First-principles data

RuSeTe [Pmn2$_1$] by RPBE → average electron effective mass 0.75 m₀
Nb$_2$O$_5$ (niobium pentoxide), neutral V$_\text{O}$ (site 4 of 5) in a sheet, 28-atom host supercell by r²SCAN (remark: doubtful) → net magnetic moment of the simulation cell (spin only) 2 Bohr magnetons
Ca$_2$N (dicalcium nitride) [R-3m] by PBEsol → a-axis lattice constant 3.562 Å, unit-cell edge length c 19.04 Å, mass per unit volume 2.242 g/cm3, mean NN distance 2.405 Å, separation of the closest pair of atoms 2.405 Å [lab value: a = 3.62 Å]
MnP-type NiSi [Pnma] by PBEsol → E$_{form}$ -0.6 eV/atom [lab value: formation enthalpy = -89.6 kJ/mol (298 K)]